When BP (F-43m) at ambient pressure is measured, the thermal conductivity is 490 W/(m K) (295 K, time-domain thermoreflectance). With PBEsol, we obtain for zinc-blende boron phosphide in F-43m, cubic (at 12 GPa) an average κL at 300 K of 715.2 W m⁻¹ K⁻¹ and a mean κ_lat of the monoisotopic crystal at T = 300 K of 833.5 W m⁻¹ K⁻¹.